According to DD-RSH-CAM, tin-site zinc in pyrite-type SnO2 (Pa-3, cubic) (1 in every 16 substituted) has a total magnetization of the cell of 2 μB. At the DFT-PBEsol level, sodium-site cadmium in sodium magnesium antimonide NaMgSb (P4/nmm, tetragonal) (6.25% Cd doping) (remark: doubtful: the moment doesn't fit the electron count, so bands are partly filled on this k-mesh) shows a total magnetization of the cell of 0.748 μB and a largest single-site spin moment (m_max) of 0.116 μB. According to DFT (r2SCAN), Y3Ag3Al7Ge (Cm) (close pair) has a density of states within about 0.4 eV of the Fermi energy of 0.367 states/eV per atom and a pairwise interaction energy ΔE_int (positive = repulsive) of 0.052 eV. At the optB88-vdW level, a neutral Ca vacancy in Ca2VO3 (C2/m) (48-atom cell) (remark: doubtful) shows a total magnetization of the cell of 0.180 μB and a largest single-site spin moment (m_max) of 2.312 μB. According to PBE0-1/3, Mn substituting for Li in LiBaBO3 (P21/c) (1 in 4) (remark: doubtful) has a calculated largest gap near EF of 2.971 eV. According to DFT (LDA), phosphorus-site germanium (next to 1 B) in GaBPSb (Cm, monoclinic) (1 in every 6 substituted) has a density of states within about 0.4 eV of the Fermi energy of 0.123 states/eV per atom. At the TASK level, the (110) surface plane of cesium rubidium telluride CsRbTe3 (Cmc21, orthorhombic) (6.8 Å thin film) shows an electron affinity of 2.0 eV. At the DFT-PBEsol level, the (010) surface plane of rubidium zinc germanide Rb2ZnGe (Cmcm, orthorhombic) (7.8 Å thin film) shows an E_surf of 0.3 J m⁻². At the hybrid DFT (HSE06) level, the (10-10) surface plane of Ca-Mg-Sc-Zn compound CaMgSc2Zn4 (R-3m, rhombohedral) (5.4 Å thin film) shows a vacuum work function of 3.1 eV. At the DFT-PBEsol level, the (11-20) surface plane of Ba-La compound BaLa3 (R-3m, rhombohedral) (11.2 Å thin film) shows a density of states within about 0.2 eV of the Fermi energy of 1.743 states/eV per atom. According to r²SCAN+SOC, the (010) surface plane of Y-Cu-In compound Y4CuIn (P21/m, monoclinic) (3.5 Å thin film) has an electron affinity of 2.7 eV. At the DFT (r2SCAN) level, the Sc2SbS(11-20) surface (R3m, rhombohedral) (9.3 Å thin film) shows a mean NN distance of 2.606 Å, a distance between the top and bottom atomic planes of the slab of 8.431 Å and a minimum interatomic distance of 2.496 Å. At the DFT-PBEsol level, GaAgMg2Se2S2 (Fmm2, orthorhombic) shows a volume per atom of 23 A^3/atom. According to hybrid DFT (HSE06), the (0001) surface of Cs2ThI6 (P-3m1) (13.7 Å film) has an ionization potential (IP) of 6.6 eV. At the HSEsol level, the (001) surface plane of indium aluminum selenide InAlSe2 (C2/c, monoclinic) (7.4 Å thin film) shows an electron affinity of 3.4 eV. According to DFT-PBEsol, the (110) surface plane of Hf-Mn-Ga compound Hf5Mn4Ga (P4/mmm, tetragonal) (8.9 Å thin film) has a density of states within about 0.2 eV of the Fermi energy of 1.089 states/eV per atom, a spin polarisation near the Fermi level of -47.75 % and a largest single-site spin moment (m_max) of 2.496 μB. At the DFT (r2SCAN) level, the (11-20) surface of FeCo3Ni3 (R3m) (4.9 Å film) shows a magnetization M of 1.6 μB per atom. At the MS-B86bl level, the (001) surface plane of Ti-Al compound TiAl (I41/amd, tetragonal) (6.6 Å thin film) shows a density of states within about 0.2 eV of the Fermi energy of 0.948 states/eV per atom. According to HSE06+D3(BJ), a neutral tin-on-selenium antisite (site 2 of 3) in Sn4TaS7Se3 (P3m1, trigonal) (pure-element reservoirs, 45-atom supercell) (remark: doubtful: it includes the strain energy of another functional's geometry) has a ΔEf of 1.3 eV. According to BEEF-vdW, a neutral gallium vacancy (10-fold site) in Mn-Fe-Ga compound MnFe6Ga6 (Immm, orthorhombic) (pure-element reservoirs, 26-atom supercell) (remark: doubtful: it includes the strain energy of another functional's geometry) has a ΔEf of 1.4 eV. According to PET-OMat-S+D3(BJ) (machine-learned potential), the zinc mercury selenide ZnHg2Se3 (P1, triclinic) has a G_VRH of 18.65 GPa, an E_Hill of 48.91 GPa, a max. Γ phonon freq. (computed cell) of 236.8 cm-1, a ν_VRH of 0.311, a longitudinal sound speed in the polycrystalline material of 2.901 km s⁻¹ and a S-wave velocity of the polycrystalline material of 1.519 km s⁻¹. According to SevenNet-0 (machine-learned potential), CsNaPbF6 (P312) has an elastic stiffness coefficient c44 of 7.96 GPa and a ν_VRH of 0.284. According to DFT-PBEsol, the cesium tin chloride Cs2SnCl6 (P-3m1, trigonal) has a volume per atom of 31 A^3/atom. In the lab, Cs2SnCl6 (Fm-3m) shows a volume of 30.77 Å³/atom (diffraction). At the DFT (r2SCAN) level, the (110) surface plane of W-Ru-Ga compound WRu2Ga (P4/mmm, tetragonal) (4.2 Å thin film) shows a mean NN distance of 2.547 Å, a distance between the top and bottom atomic planes of the slab of 2.469 Å and a minimum interatomic distance of 2.503 Å. At the r²SCAN+SOC level, the (0001) surface of Ta2W3Mo2 (R-3m) (12.9 Å film) shows an E_surf of 4.2 J m⁻². According to r²SCAN+rVV10, the AlGaNAs(110) surface (P2221, orthorhombic) (7.1 Å thin film) has an electron affinity of 4.1 eV. According to optB88-vdW, Br substituting for Te (7-fold site) in CuAu2Te4 (C2/m) (1 in 16) (remark: doubtful: it includes the strain energy of another functional's geometry) has a ΔE_sub of -0.6 eV. According to PBEsol+DMFT, the titanium gallium silicide Ti2GaSi3 (Amm2, orthorhombic) has a largest long-lived d-shell local moment in the paramagnetic state of 0.092 μB, a maximum equal-time d-shell moment of 1.638 μB and a quasiparticle mass enhancement of 1.111. At the rVV10 level, USb2O6 (C2/m) shows a hole eff. mass (directional harmonic avg.) of 1.030 m₀. According to DFT-PBEsol, indium-site cadmium (13-fold site) in In-Ga-Sn compound In8GaSn6 (R-3, rhombohedral) (1 in every 16 substituted) has a unit cell dimension a of 8.339 Å, a c-axis lattice parameter of 19.24 Å, an average distance from the dopant site to its 13 nearest neighbors of 3.362 Å and a relative change in mean atomic volume of -0.794 %. At the MS0 level, copper-site silver in lanthanum cobalt copper carbide La2CoCuC (P4/mmm, tetragonal) (1 in every 6 substituted) shows a density of states within about 0.4 eV of the Fermi energy of 0.548 states/eV per atom. At the hybrid DFT (HSE06) level, tin-site ruthenium in Ruddlesden-Popper SnBa2O4 (I4/mmm, tetragonal) (1 in every 5 substituted) shows a calculated largest gap near EF of 2.331 eV, a calculated energy separation between the highest filled and lowest empty states of 2.331 eV, a total magnetization of the cell of 2 μB and a largest single-site spin moment (m_max) of 1.287 μB.